Simulation summary

Compound	Space group	observed	Functional	Static k value
Mg2HgS3	Fdd2	-	r2SCAN+rVV10	9.2
ordered In0.75Al0.25P	P-43m	-	HSEsol	11.2
corundum-type Ga2O3	-	Ga2O3 (alpha, corundum, R-3c): static permittivity = 12.14 (film, in the basal plane, 300 K, infrared ellipsometry with LST relation)	r2SCANh	13.7
Cu2Al2TeSe3	C2	-	r2SCANh	8.7